PBE+D3 run on crednerite MnCuO2 finished: average volume per atom = 11.4 Å3/atom [expt.: volume 11.38 Å³/atom (diffraction)]